Calculated properties

When manganese substituting for tungsten in Al2Mo5W (P-4m2, #115) (on 1 of 4 sublattice sites) is calculated with r2SCAN, the unit-cell edge length a is 4.930 angstrom, the cell length c is 4.940 angstrom, the ⟨d⟩ from the doped site to its 14 NNs is 2.847 angstrom and the atomic volume change ΔΩ/Ω_0 is -1.033 %.
When a neutral silver vacancy defect (5-fold site) in Ag2CuO4P (P1, #1) (supercell size: 32 atoms) is calculated with PBEsol+DMFT, the maximum long-time d-shell magnetic moment in the paramagnetic phase is 0.001 Bohr magnetons and the maximum instantaneous local moment of a d shell is 0.199 Bohr magnetons.
We ran r2SCAN+rVV10 on Ti6V6MnCu2 (Fmmm) (remark: doubtful: it includes the strain energy of another functional's geometry) and found that its enthalpy of mixing ΔH_mix from the I4/mmm end members Ti2V2Mn and Ti2V2Cu is 2.802 meV atom⁻¹.
When tantalum substituting for indium in In2Pt (Fm-3m, #225) (on 1 of 16 sublattice sites) is calculated with r2SCAN, the density of states within about 0.4 eV of the Fermi energy is 0.460 states/eV per atom.
We ran HSE06 on platinum substituting for copper in kusachiite (copper bismuth oxide) (on 1 of 4 sublattice sites) (remark: not the ground state) and found that its calculated widest gap in the density of states around E_F is 2.318 eV, its calculated HOMO-LUMO gap is 2.318 eV, its net spin magnetic moment per cell is 3 Bohr magnetons and its largest single-site spin moment (m_max) is 0.738 Bohr magnetons. Experiment gives undoped Bi2CuO4 (P4/ncc) a band gap of 1.75 eV.
When the (10-10) surface of Mg2Pd3Sb (P-3m1) (7.8 Å film) is calculated with LDA, the work function is 4.27 eV.
When a (100) slab of CSn2Y4 (I4/mmm, #139) (11.8 Å thick film) is calculated with r2SCAN, the γ_surf is 1.22 J/m2.
When Ir substituting for Rh in RhSn2 (I4/mcm) (1 in 8) is calculated with HSE06, the substitutional energy is 0.63 eV.
We ran PET-OMat-S (machine-learned potential) on a neutral Cl vacancy (site 1 of 2) in Na2PbCdCl6 (R3) (30-atom cell, from the pure elements) and found that its formation energy E_f is 3.13 eV.
We ran r2SCAN+rVV10 on cobalt substituting for palladium in Br6Fr2Pd (Fm-3m, #225) (on 1 of 4 sublattice sites) (remark: doubtful) and found that its largest single-site spin moment (m_max) is 0.470 Bohr magnetons.
We ran r2SCAN on Ag2S2SiTe2Zn (Fmm2, #42) and found that its formation enthalpy is -0.34 eV atom⁻¹.
When Au8Co (I4/mmm, #139) is calculated with PET-OMat-S (machine-learned potential) (remark: not the ground state), the Hill shear modulus is 14.12 GPa, the E_VRH is 40.91 GPa, the C11 is 147.2 GPa, the C12 is 119.5 GPa, the C13 is 131.7 GPa and the C33 is 140.4 GPa.
When Al3Au2Hf2IrZr (Amm2, #38) is calculated with r2SCAN+SOC, the formation enthalpy is -0.87 eV atom⁻¹.
We ran MACE-MPA-0 (machine-learned potential) on MnFe3Co (Cm) and found that its Hill shear modulus is 79.57 GPa, its E_VRH is 203.2 GPa, its isotropic Poisson ratio (VRH) is 0.277, its longitudinal sound velocity v_l (polycrystalline) is 5.648 km/s, its transverse acoustic velocity v_T in polycrystalline form is 3.138 km/s and its θ_D^el is 460.1 K.
When a sheet of PtSe2 (platinum diselenide) (R-3m, #166) (number of layers: 2) is calculated with vdW-DF, the electron affinity is 4.61 eV.
We ran HSE06+D3 on a sheet of Mo2SSe5W (Cm, #8) (1 layer thick) and found that its calculated VBM–CBM gap is 2.08 eV.
When a (10-10) slab of As5Ga6Sb (P31m, #157) (18.2 Å thick film) is calculated with PBEsol, the valence band maximum below the vacuum level is 4.79 eV.
When a neutral Cr-on-Cu antisite in CrPt6Cu (Fm-3m) (32-atom cell) is calculated with BEEF-vdW, the density of states within about 0.4 eV of the Fermi energy is 1.190 states/eV per atom, the spin polarization near the Fermi level is 29.51 % and the largest single-site spin moment (m_max) is 2.835 Bohr magnetons.
We ran r2SCAN-L on a neutral Ni vacancy in ZrNiCuZn (F-43m) (32-atom cell, from the pure elements) (remark: doubtful: it includes the strain energy of another functional's geometry) and found that its formation energy E_f is 0.86 eV.
We ran PBEsol on CoFePt (P-6m2, #187) and found that its longitudinal sound velocity v_l (polycrystalline) is 5.191 km/s, its transverse acoustic velocity v_T in polycrystalline form is 2.747 km/s and its θ_D^el is 394.3 K.
When a neutral aluminum vacancy defect (next to 2 Al) in Al4Ca5 (C2/m, #12) (supercell size: 36 atoms) is calculated with LDA, the density of states within about 0.4 eV of the Fermi energy is 0.738 states/eV per atom.
We ran r2SCAN+SOC on BaO4Sr3 (Cmmm, #65) and found that its calculated widest gap in the density of states around E_F is 3.121 eV and its calculated HOMO-LUMO gap is 3.121 eV.
We ran PBEsol on the (001) surface of Tl2CdGeSe4 (I-42m) (6.7 Å film) and found that its γ_surf is 0.71 J/m2.
We ran HSE06 on InNO2 (P3121, #152) and found that its hole eff. mass (directional harmonic avg.) is 0.858 m_0.
When Sn substituting for Tl in PdTl2F6 (Fm-3m) (1 in 8) is calculated with MACE-MPA-0 (machine-learned potential), the substitutional energy is -0.86 eV.
When molybdenum substituting for gallium in alpha-silver gallium oxide (R-3m, #166) (on 1 of 7 sublattice sites) is calculated with vdW-DF-cx, the net spin magnetic moment per cell is 2.926 Bohr magnetons and the largest single-site spin moment (m_max) is 2.197 Bohr magnetons.
When the (110) surface of W2MoGe2Si4 (I4mm) (6.9 Å film) is calculated with SevenNet-l3i5 (machine-learned potential), the γ_surf is 1.48 J/m2.
When Al3Co6Ga5 (Pm, #6) is calculated with MACE-MPA-0 (machine-learned potential), the average volume per atom is 13.1 A^3/atom.
When aluminum substituting for platinum (site 3 of 4) in In2Pt9W (P4/mmm, #123) (on 1 of 18 sublattice sites) is calculated with SOGGA, the density of states within about 0.4 eV of the Fermi energy is 0.534 states/eV per atom.
When ScNi (Pm-3m) is calculated with TM (remark: doubtful: it includes the strain energy of another functional's geometry), the formation enthalpy is -0.42 eV atom⁻¹. As measured, ScNi (Pm-3m) has a formation enthalpy of -89.4 kJ/mol (powder, direct synthesis calorimetry).
We ran vdW-DF on a (101) slab of Rh5Sc4Zr (P4/mmm, #123) (12.4 Å thick film) and found that its work function is 2.96 eV.
We ran PET-OMAD-S+D3(BJ) (machine-learned potential) on SSe3Sn2 (P2/m, #10) (remark: doubtful: it relaxed to a cell whose proportions differ from the given one's by over 8%) and found that its Hill shear modulus is 21.38 GPa, its E_VRH is 55.21 GPa and its isotropic Poisson ratio (VRH) is 0.291.